{"formula": "PbSnAs2", "sg": "R3m", "xc": "PBE+D3(BJ)", "remark": "doubtful: the gap is so narrow that the bands may be crossed or inverted", "calculated band gap [eV]": 0.11}
{"formula": "Heusler MnNi2Ge", "sg": "Fm-3m", "case": "pressure: 2.5 GPa", "xc": "PBEsol", "average volume per atom [Å3/atom]": 11.6}
{"formula": "Ti3NiSi4", "sg": "Pmm2", "case": "pressure: 16 GPa", "xc": "r²SCAN", "electronic density of states near the Fermi level (within about 0.2 eV) [states/eV per atom]": 0.592}
{"formula": "Ba2ZrSnO6", "sg": "P4/mmm", "expt.": "BaZr0.5Sn0.5O3 (alloy, Pm-3m): band gap = 4.2 eV (UV-vis diffuse reflectance at room temperature)", "xc": "B3LYP", "calculated band gap [eV]": 4.16}